* SnGe6Pb in Pm, (100) biaxial strain, ε = -2%: DFT-PBE (remark: doubtful: the k-mesh, or the interpolation on it, may be too coarse) near-Fermi-level density of states (DOS, window half-width ≈ 0.2 eV) 0.102 states/eV per atom
* B2NAs in R3m: AM05 mean atomic volume 10 Å3/atom
* RbYS2 in R-3m: DFT-HSE06 calculated VBM–CBM gap 3.3 eV [lab value: RbYS2 (R-3m): optical gap = 4.04 eV (at room temperature, from photoluminescence excitation spectra, on an Eu-doped single crystal)]
* Sr2ZrSnO6 in Amm2: MACE-MPA-0 (machine-learned potential) shear modulus (VRH average) 49.91 GPa, isotropic Young's modulus in the Voigt–Reuss–Hill (VRH) scheme 133.2 GPa, Poisson's ratio (Voigt–Reuss–Hill average) 0.335, longitudinal acoustic velocity (polycrystalline average) 6.003 km/s, transverse acoustic velocity vT in polycrystalline form 2.993 km/s, Debye temperature ΘD from the average sound velocity 411.5 K
* MoSSe in P-6m2: PET-OMat-S+D3(BJ) (machine-learned potential) mean atomic volume 19 Å3/atom
* SnGe2Si3N8 in Pm, at 15 GPa: DFT (LDA) calculated VBM–CBM gap 2.8 eV
* Fe5Ni3 in C2, -1.5% [010] uniaxial strain: PET-OMat-S (machine-learned potential) mean atomic volume 11 Å3/atom
* Nb5Te4 in I4/m: LAK near-Fermi-level density of states (DOS, window half-width ≈ 0.2 eV) 0.555 states/eV per atom
* simple cubic germanium in Pm-3m: rVV10 elastic stiffness constant C44 14.35 GPa
* Zr2Ta2TiSe10 in P3m1: RPBE (remark: doubtful: it includes the strain energy of another functional's geometry) formation enthalpy -1.0 eV/atom
* TiMoSe4 in P-6m2, +0.75% shear strain between [0001] and [11-20]: GFN1-xTB (tight binding) (remark: doubtful: it relaxed to a cell whose proportions differ from the given one's by over 8%) calculated VBM–CBM gap 0.0 eV
* ordered Mg0.4Zn0.6O in Imm2, -4.5% [100] uniaxial strain: HSE06@PBE calculated minimum direct band gap 3.299 eV [lab value: Mg0.4Zn0.6O (alloy, wurtzite, P63mc): optical gap = 4.35 eV (film, 298 K, approximate, excitonic absorption edge, barrier layers, optical transmittance)]
* Ge2PBr, atomically thin sheet, -2% in-plane biaxial strain: DFT (LDA) E_vac − E_VBM 5.5 eV
* ordered Mg0.5Cd0.5S in R-3m, pressure: 12 GPa: r2SCAN+D3(BJ) calculated minimum direct band gap 2.294 eV
* cubic caesium silver indium chloride: DFT-PBEsol lowest ω_opt(Γ) (< 0 if imaginary) 35.80 cm-1, optical birefringence (extraordinary minus ordinary) 0.000
* LaBiAl2O6 in P-3m1: DFT-PBE D_calc 6.125 g cm⁻³, average distance from each atom to its closest neighbor 1.977 Å, a 3.656 Å, c-axis lattice parameter 11.66 Å, average distance from the Bi site to its 6 nearest neighbors 2.389 Å
* ZrWN2 in P-6: DFT-PBEsol near-Fermi-level density of states (DOS, window half-width ≈ 0.4 eV) 0.164 states/eV per atom
* Zn3CdSn2O8 in Pm, -2.4% [001] uniaxial strain: DFT-PBEsol a 5.364 Å, unit-cell edge length b 3.295 Å, c-axis lattice parameter 9.392 Å, D_calc 6.742 g cm⁻³, average distance from each atom to its closest neighbor 1.989 Å, shortest Cd–neighbor distance in the first coordination shell 2.080 Å
* fluorite-type CoSi2 in Fm-3m, +3% uniaxial strain along [110]: DFT-PBE near-Fermi-level density of states (DOS, window half-width ≈ 0.2 eV) 0.363 states/eV per atom, mean Fermi velocity ⟨vF⟩ 7.057 10⁵ m/s, strain energy 6.499 meV atom⁻¹, σ_uniaxial (tensile > 0) 5.955 GPa
* Li6MnO4 in P63mc: DFT-PBEsol largest local magnetic moment (spin contribution) 3.462 Bohr magnetons
* Te2SeO9 in P-3m1, pressure: 8 GPa: PET-OMat-S (machine-learned potential) mean atomic volume 13 Å3/atom
* In4NSb3 in P-4m2: DFT (LDA) near-Fermi-level density of states (DOS, window half-width ≈ 0.2 eV) 0.206 states/eV per atom
* WAsI in P-6m2: rev-vdW-DF2 a 3.392 Å, c-axis lattice parameter 12.96 Å, D_calc 9.918 g cm⁻³, average distance from each atom to its closest neighbor 2.690 Å
* MgCu2-type CaAl2: SCAN (remark: doubtful: it includes the strain energy of another functional's geometry) formation enthalpy -0.4 eV/atom [lab value: formation enthalpy = -0.346 eV/atom]
* FeRu in P4/nmm, (001) biaxial strain, ε = -1.5%: DFT-PBEsol magnetic moment 1.0 μB/atom
* PbSnSeTe in P4/mmm, (001) biaxial strain, ε = -3%: vdW-DF2 mean atomic volume 34 Å3/atom
* sodium monosulfide in Pnma: DFT-r2SCAN mean atomic volume 21 Å3/atom [lab value: Na2S (Fm-3m): volume = 23.39 Å³/atom (diffraction)]
* NiCu2 in Immm: DFT-PBE (remark: doubtful) near-Fermi-level density of states (DOS, window half-width ≈ 0.2 eV) 0.559 states/eV per atom
* ordered In0.75Al0.25P in I-42m: PET-OMat-S (machine-learned potential) formation enthalpy -0.3 eV/atom
* WSiC2 in P3m1, (0001) biaxial strain, ε = +0.75%: DFT-PBEsol near-Fermi-level density of states (DOS, window half-width ≈ 0.2 eV) 0.260 states/eV per atom, mean Fermi velocity ⟨vF⟩ 4.667 10⁵ m/s, strain energy 1.824 meV atom⁻¹, average in-plane stress (tensile positive) 3.491 GPa
* ScGa2AlN4 in Pm, -1% uniaxial strain along [010]: DFT-PBE electron effective mass m* 0.27 m₀
* Ba4Ni6SO16 in Fmm2: PBE+U magnetic moment 0.0 μB/atom